Calculated properties

Q: What does r²SCAN give for tetragonal NiPt<sub>4</sub>Zn<sub>3</sub> (I4/mmm, #139)?
A: The ρ<sub>calc</sub> is 15.47 g/cm^3, the energy relative to the most stable decomposition products is 4 meV atom⁻¹, the E<sub>coh</sub> is 4.48 eV atom⁻¹ and the N(E<sub>F</sub>) is 0.32 per eV per atom.

Task: estimate the r2SCAN+U result for tetragonal GdMnO<sub>4</sub> (I4<sub>1</sub>/amd, #141) (element: O, face: (1 0 0)).
Answer: surface V_O formation energy 1.83 eV

Q: What does r2SCAN+rVV10 give for tetragonal AgGa<sub>2</sub>Li (I-4m2, #119)?
A: The formation energy is -0.14 eV atom⁻¹.

Task: estimate the HSE result for Be2GeSiN4 (I-4).
Answer: mean atomic volume 8.7 Å³/atom

Task: estimate the r²SCAN result for the O interstitial in tetragonal AsFeNTh (P4/nmm, #129).
Answer: effective volume of one added oxygen atom 16.9 Å^3 and net spin moment change of the simulation cell after inserting one oxygen atom 1.83 Bohr magnetons

Q: What does r2SCAN+rVV10 give for tetragonal PbSe<sub>2</sub> (I4/mcm, #140)?
A: The K<sub>0</sub> is 54 GPa.

Q: What does r²SCAN give for rhombohedral Ca<sub>3</sub>NaO<sub>6</sub>Ru (R-3c, #167)?
A: The net magnetization is 0.00 μB per atom.

Measurements on BN (P63/mmc) find a formation enthalpy of -250 kJ/mol (298 K, NIST-JANAF thermochemical tables).
Task: estimate the r2SCAN+rVV10 result for hexagonal BN (P-6m2, #187).
Answer: formation energy -1.41 eV atom⁻¹

Task: estimate the r²SCAN result for rhombohedral Ba<sub>4</sub>Nb<sub>2</sub>O<sub>12</sub>W (R3m, #160).
Answer: ρ<sub>calc</sub> 6.78 g/cm^3, energy relative to the most stable decomposition products -2 meV atom⁻¹ and E<sub>coh</sub> 6.42 eV atom⁻¹

Task: estimate the r2SCAN+rVV10 result for spinel MgSe<sub>4</sub>Y<sub>2</sub>.
Answer: G 21 GPa and Young's modulus of elasticity 56 GPa

Q: What does r²SCAN give for the H interstitial in orthorhombic C<sub>3</sub>V<sub>4</sub> (Cmmm, #65) (remark: in a cell of 14 atoms)?
A: The E<sub>b</sub> of one added H atom is 0.47 eV and the effective volume of one added hydrogen atom is 0.3 Å^3.

Task: estimate the r²SCAN result for orthorhombic AlGaNiO<sub>4</sub> (Imma, #74).
Answer: mean atomic volume 9.6 Å³/atom

Q: What does r2SCAN+U give for monoclinic GaO<sub>2</sub>V (C2/m, #12)?
A: The G is 78 GPa and the Young's modulus of elasticity is 196 GPa.

Task: estimate the HSE result for monoclinic Cr<sub>2</sub>O<sub>5</sub>Ti (C2/c, #15).
Answer: calculated minimum vertical gap between the valence and conduction bands 3.30 eV, ρ<sub>calc</sub> 4.77 g/cm^3 and energy relative to the most stable decomposition products 61 meV atom⁻¹

Task: estimate the r2SCAN+rVV10 result for Pd(BF4)F (P4/n).
Answer: formation energy -2.34 eV atom⁻¹

Q: What does r2SCAN+rVV10 give for a neutral Cu vacancy in orthorhombic AlCdCuTe<sub>3</sub> (C222<sub>1</sub>, #20) (copper chemical potential at its upper limit)?
A: The defect formation enthalpy ΔH<sub>f</sub> is 0.36 eV.

Task: estimate the r2SCAN+rVV10 result for Sn5Se7 (C2/m).
Answer: mean atomic volume 26.7 Å³/atom

Task: estimate the r²SCAN result for anhydrite (CaO<sub>4</sub>S) (Cmcm, #63).
Answer: net magnetization 0.00 μB per atom

Q: What does r²SCAN give for the (100) facet of kyawthuite (BiO<sub>4</sub>Sb)?
A: The surface energy is 0.74 J/m².

Task: estimate the r²SCAN result for rhombohedral MoO<sub>2</sub>V (R-3m, #166).
Answer: G 158 GPa and Young's modulus of elasticity 391 GPa

Task: estimate the r²SCAN result for Cd31MnO16Te16 (C2).
Answer: ρ<sub>calc</sub> 6.40 g/cm^3, energy relative to the most stable decomposition products 137 meV atom⁻¹ and E<sub>coh</sub> 2.65 eV atom⁻¹

Task: estimate the a learned potential, on slabs that it relaxed and DFT didn't result for tetragonal MgSe<sub>4</sub>Zn<sub>3</sub> (I-42m, #121) (face: (1 0 0)).
Answer: weighted surface energy ⟨γ⟩ from the Wulff construction (slabs optimised with an ML potential, not with DFT) 0.56 J/m², percentage area of the dominant form in the equilibrium habit, from slabs optimised with a machine-learned interatomic potential and not DFT 66 %, flatness of the Wulff polyhedron based on surface slabs relaxed only with a machine-learned force field 1.02, elongation of the Wulff construction from slabs optimized with a machine learning interatomic potential but not with DFT 1, ECS sphericity from MLFF-relaxed slabs without DFT relaxation 0.909 and area fraction of {100} facets in the Wulff shape (MLIP-relaxed slabs, no DFT relaxation) 0.00 %

Q: What does r2SCAN+rVV10 give for monoclinic GeHgSe (P2<sub>1</sub>/m, #11)?
A: The minimum site-exchange energy of two unlike atoms is 0.84 eV.

Q: What does r²SCAN give for triclinic Li<sub>4</sub>MnNb<sub>2</sub>O<sub>12</sub>W (P1, #1)?
A: The mean atomic volume is 10.0 Å³/atom.

Task: estimate the r²SCAN result for rhombohedral BiO<sub>6</sub>Y<sub>3</sub> (R-3, #148).
Answer: mean atomic volume 15.6 Å³/atom

Task: estimate the r2SCAN+U result for KNiIO6 (P312).
Answer: ρ<sub>calc</sub> 4.12 g/cm^3 and energy relative to the most stable decomposition products 13 meV atom⁻¹

Q: What does r²SCAN give for Y3InTe6 (Pnnm)?
A: The ρ<sub>calc</sub> is 6.23 g/cm^3, the energy relative to the most stable decomposition products is 73 meV atom⁻¹ and the E<sub>coh</sub> is 4.15 eV atom⁻¹.

Q: What does r2SCAN+rVV10 give for monoclinic AgIn<sub>31</sub>Se<sub>32</sub>Te<sub>16</sub> (Cm, #8)?
A: The maximum local magnetic moment is 0.25 Bohr magnetons, the magnetic polarization J is 0.00 T and the energy of the lowest non-ferromagnetic order relative to the ferromagnetic state is -6 meV per magnetic atom.

Measurements on PbBi2Te4 (R-3m) find a band gap of 0.23 eV (an indirect gap, at 17 K, by angle-resolved photoemission, on a single crystal).
Task: estimate the HSE result for rucklidgeite (PbBi2Te4) (R-3m).
Answer: calculated minimum vertical gap between the valence and conduction bands 0.93 eV and calculated SOC-corrected band gap 0.10 eV

Q: What does r²SCAN give for sillimanite (Al<sub>2</sub>O<sub>5</sub>Si)?
A: The net magnetization is 0.00 μB per atom.

Q: What does r²SCAN give for a (221)-oriented orthorhombic Mn<sub>3</sub>Pd<sub>5</sub> surface (Cmmm, #65) (remark: on (221), next to Mn and Pd)?
A: The adsorption energy ΔE<sub>ads</sub> of H<sub>2</sub>S dissociated into neighboring fragments, calculated with r2SCAN is -1.40 eV.

Task: estimate the HSE result for monoclinic Ba<sub>2</sub>CuIO<sub>2</sub> (P2<sub>1</sub>/m, #11).
Answer: calculated minimum vertical gap between the valence and conduction bands 3.89 eV and calculated SOC-corrected band gap 3.88 eV